Computed values

Q: What does PBE give for wurtzite AlP [P63mc]?
A: The cell volume per atom is 21.2 Å³ per atom.

Task: estimate the PET-OMat-S (machine-learned potential) result for chalcopyrite CdSnP2 [I-42d].
Answer: cell volume per atom 26.2 Å³ per atom

Measurements on unstrained BiF3 (Fm-3m) find a volume of 12.09 Å³/atom (295 K, diffraction).
Task: estimate the PBE result for beta-BiF3 ((001) in-plane biaxial strain of -4.5%).
Answer: cell volume per atom 14.7 Å³ per atom

Measurements on CrSi2 (P6222) find a volume of 12.02 Å³/atom (diffraction).
Task: estimate the PET-OMat-S+D3(BJ) (machine-learned potential) result for C40 CrSi2.
Answer: cell volume per atom 11.5 Å³ per atom

Task: estimate the PBEsol result for trigonal InAlN2 (indium aluminum nitride) [P3m1] ((0001) in-plane biaxial strain of -1%).
Answer: cell volume per atom 12.7 Å³ per atom

Task: estimate the MACE-MPA-0 (machine-learned potential) result for trigonal PbCdTe2 (lead cadmium telluride) [P3m1].
Answer: cell volume per atom 42.5 Å³ per atom

As measured, unstrained LuH2 (Fm-3m) has a volume of 10.62 Å³/atom (diffraction).
Task: estimate the LDA result for fluorite-type LuH2 ((110) in-plane biaxial strain of +1.5%).
Answer: cell volume per atom 10.2 Å³ per atom

Task: estimate the SevenNet-l3i5 (machine-learned potential) result for orthorhombic Sr2ZrPbO6 (strontium zirconium lead oxide) [Pmm2].
Answer: cell volume per atom 15.4 Å³ per atom

Q: What does PBE give for orthorhombic As1 Co4 Sb3 Sr2 [Amm2]?
A: The cell volume per atom is 20.6 Å³ per atom.

Q: What does SevenNet-l3i5 (machine-learned potential) give for La2PbZrO6 [R-3]?
A: The cell volume per atom is 17.0 Å³ per atom.

As measured, NbN (P-6m2) has a volume of 10.44 Å³/atom (diffraction).
Task: estimate the optB86b-vdW result for WC-type NbN [P-6m2].
Answer: cell volume per atom 11.0 Å³ per atom

Task: estimate the GFN1-xTB (tight binding) result for trigonal C6 Si5 Ti1 [P31m].
Answer: cell volume per atom 11.4 Å³ per atom

Q: What does PBEsol give for tetragonal BaFe2ZrO6 (barium iron zirconium oxide) [P4/mmm]?
A: The cell volume per atom is 10.5 Å³ per atom.

Task: estimate the PBEsol result for rhombohedral MgLa2BiO6 (magnesium lanthanum bismuth oxide) [R-3] (at 4 GPa).
Answer: cell volume per atom 13.5 Å³ per atom

Task: estimate the r2SCAN+rVV10 result for hexagonal S1 Te1 W1 [P-6m2].
Answer: cell volume per atom 21.5 Å³ per atom

Experimentally, CrN (Fm-3m) has a volume of 8.92 Å³/atom (diffraction).
Q: What does PBEsol give for rock-salt CrN [Fm-3m] (remark: not the ground state)?
A: The cell volume per atom is 8.3 Å³ per atom.

Measurements on ZrO2 (P21/c) find a volume of 11.70 Å³/atom (diffraction).
Q: What does rigid-ion Morse (force field) give for monoclinic ZrO2 [P21/c]?
A: The cell volume per atom is 11.8 Å³ per atom.

Task: estimate the PBEsol result for monoclinic Ge1 Si3 Ta1 Ti1 [C2] (at 1.5 GPa).
Answer: cell volume per atom 14.3 Å³ per atom

Q: What does MACE-MPA-0 (machine-learned potential) give for monoclinic Ge3 N8 Si2 Sn1 [Pm] (+0.8% [100] uniaxial strain)?
A: The cell volume per atom is 12.7 Å³ per atom.

Q: What does PBE give for Li2BiNbO6 [R-3]?
A: The cell volume per atom is 12.0 Å³ per atom.

As measured, unstrained As1 B1 (F-43m) has a volume of 13.63 Å³/atom (diffraction).
Task: estimate the r2SCAN+rVV10 result for hexagonal As1 B1 [P6_3/mmc] ((0001) in-plane biaxial strain of -1.5%).
Answer: cell volume per atom 17.9 Å³ per atom

Q: What does LDA give for cubic Ti-Ta-Ru compound TiTaRu2 [Fm-3m]?
A: The cell volume per atom is 14.5 Å³ per atom.

Q: What does PBE give for trigonal Ge1 O4 Si1 [P3] (P3 ordering, 50% unlike pairs)?
A: The cell volume per atom is 17.1 Å³ per atom.

Q: What does LDA give for tetragonal BaCaTi2O6 (barium calcium titanium oxide) [P4/mmm] ((110) in-plane biaxial strain of +1.2%)?
A: The cell volume per atom is 11.8 Å³ per atom.